Simulation summary

formula & space group & functional & result & observed \\
\hline
BiScO₃ (bismuth scandium oxide) & No. 140 & DFT (PBE) & cell volume per atom 13.4 Å3/atom & BiScO3 (C2): volume = 13.73 Å³/atom (diffraction) \\
ordered Na₂S₀.₅Se₀.₅ & No. 123 & DFT-LDA & m_e* 0.24 m₀ & - \\
YScBi₂O₆ (yttrium scandium bismuth oxide) & No. 146 & mBJ & calculated electronic band gap 3.29 eV & - \\
NiAs-type CrTe & - & LAK & DOS within ~0.2 eV of E_F 0.392 states/eV per atom; mean carrier speed at the Fermi energy 3.951 10⁵ m/s; electron spin polarization in an energy window around E_F 100 %; largest atomic spin magnetic moment 3.952 μ_B & ordered moment = 2.45 μB (NiAs type, for Cr) \\